At the rev-vdW-DF2 level, SbAlI6 [C2/m] shows a hole effective mass (harmonic mean over directions) of 2.171 mₑ. At the PET-OMAD-S (machine-learned potential) level, InMg$_2$O$_6$Sb [R3] (under uniaxial strain of +2% in the [0001] direction, other dimensions fixed) shows an E(ε) − E(0) of 3.265 meV atom⁻¹ and a uniaxial stress (+ tensile, − compressive) of 4.596 GPa. At the r²SCAN level, Ge$_7$Si [P$\bar{4}$m2] shows a hole effective mass (harmonic mean over directions) of 0.082 mₑ. At the SevenNet-0 (machine-learned potential) level, CoMn [R$\bar{3}$m] (remark: not the ground state) shows a ΔH$_f$ of 0.00 eV atom⁻¹. At the r²SCAN level, FeGe$_2$ (iron digermanide) [I4/mcm] (uniaxial [001] strain of -1.5%) shows an avg. transverse strain ε$_T$ of 0.250 %. At the PBEsol level, V5MnFe4 [P4/mmm] (+1.5% biaxial strain in the (001) plane) shows a magnetization M of 0.29 μ_B/atom. At the PET-MAD-S 1.6 (machine-learned potential) level, TiPd [P4/nmm] shows a cell volume per atom of 15.7 Å^3/atom. As measured, TiPd (Pm-3m) has a volume of 16.08 Å³/atom (diffraction). According to PBEsol, Ga$_2$Li$_2$O$_3$Te [C2] has a mass density of 3.987 g/cm^3, a mean NN distance of 1.953 Å, a lattice parameter a of 8.861 Å, a b-axis lattice constant of 5.188 Å, a length of lattice vector c of 6.674 Å and an angle between the a and c axes of the conventional cell of 116.7 deg. At the r2SCAN+D3(BJ) level, N (elemental nitrogen) [C2/m] (at 0.5 GPa) (remark: doubtful) shows a hole effective mass (harmonic mean over directions) of 5.006 mₑ. According to TM, Al$_2$Cu$_3$NbRh$_2$ [P3m1] has an electronic DOS in a window of about ±0.2 eV centered on the Fermi energy of 0.498 states/eV per atom. At the r²SCAN level, Ag2CuAl2 [I4mm] shows an electronic DOS in a window of about ±0.2 eV centered on the Fermi energy of 0.290 states/eV per atom. According to r²SCAN, Au$_5$K$_7$O$_{16}$Sb$_4$ [P2] has a hole effective mass (harmonic mean over directions) of 2.406 mₑ. According to rev-vdW-DF2, Nb$_2$Pt$_2$Se$_5$Te$_3$ [Pm] has a mass density of 8.095 g/cm^3, a mean NN distance of 2.592 Å, a lattice parameter a of 6.113 Å, a b-axis lattice constant of 3.670 Å, a length of lattice vector c of 12.59 Å and an angle between the a and c axes of the conventional cell of 100.6 deg. At the HSE06 level, Ag$_2$CaGeS$_4$ [I$\bar{4}$2m] (uniaxial [001] strain of -0.5%) shows a calculated lowest direct bandgap of 1.754 eV, an E(ε) − E(0) of 0.095 meV atom⁻¹ and a uniaxial stress (+ tensile, − compressive) of -0.255 GPa. At the LDA level, GeMnTe$_4$Tl$_2$ [I$\bar{4}$2m] shows a largest on-site spin moment of 4.624 μB. At the r²SCAN level, Ba$_2$InTe$_4$ [P2$_1$/m] ((001) in-plane biaxial strain of +3%) shows a cell volume per atom of 40.3 Å^3/atom.